DFT results

r2SCAN+rVV10 predicts that Lu7Pd2Te2 (Imm2) has a K_0 of 73 GPa.
r²SCAN gives Gd2SiI2 (P-3m1) a K_0 of 18 GPa.
r²SCAN gives HgWO4 (P2/c) a K_0 of 111 GPa. As measured, HgWO4 (C2/c) has a bulk modulus of 72.7 GPa (powder, high-pressure X-ray diffraction to 16 GPa).
r²SCAN predicts that Ti9SnO20 (C2/m) has a K_0 of 202 GPa.